HSE06@PBE predicts that elpasolite cesium sodium yttrium fluoride has a calculated bandgap of 9.38 eV.
Experiment gives GaP (P63mc) a band gap of 2.19 eV (nanostructure, film, 10 K, photoluminescence excitation). HSE06@PBE gives wurtzite gallium phosphide a calculated bandgap of 2.16 eV.
When unstrained SnO2 (rutile, P42/mnm) is measured, the band gap is 3.7 eV. HSE06@PBE gives rutile tin dioxide (+0.5% uniaxial strain along [001]) a calculated bandgap of 2.69 eV.
As measured, unstrained SiO2 (P42/mnm) has an optical gap of 8.75 eV (single crystal, 290 K, optical absorption threshold). PBE+D3 gives stishovite (silica) (P4$_{2}$/mnm) (-1% uniaxial strain along [100]) a calculated bandgap of 5.53 eV.
Experimentally, unstrained Sn (Fd-3m) has a band gap of 0 eV (at an unstated temperature). GGA-PBE predicts that gray tin (tin) (+4.5% biaxial strain in the (001) plane, other dimensions held) has a calculated bandgap of 0.00 eV.
In the lab, Al0.75Ga0.25N (alloy, wurtzite, P63mc) shows a band gap of 5.25 eV (film, 300 K, deep-UV photoluminescence). HSE06@PBE predicts that GaAl3N4 (P-4m2) has a calculated bandgap of 4.55 eV.
LDA (VWN) predicts that ordered Ta$_{0.5}$Nb$_{0.5}$C (P$\bar{6}$m2) has a calculated bandgap of 0.00 eV.
In experiments on unstrained Ti2CGe (P63/mmc), the band gap is 0 eV (a metal, no gap). r²SCAN predicts that Ti$_{2}$CGe MAX phase (+2% biaxial strain in the (0001) plane) has a calculated bandgap of 0.00 eV.